Calculated properties

| Compound | Space group | Theory | Result | experimental value |
|---|---|---|---|---|
| alpha-quartz GeO2 | P3_121 | r2SCAN meta-GGA | bulk modulus 41 GPa | bulk modulus = 42 GPa (single crystal, from measured single-crystal elastic constants) |
| PtSnS | P213 | HSE06 with spin-orbit coupling where it matters, averaged at 300 K, over all directions | mean hole mass in HSE06 0.358 mₑ | - |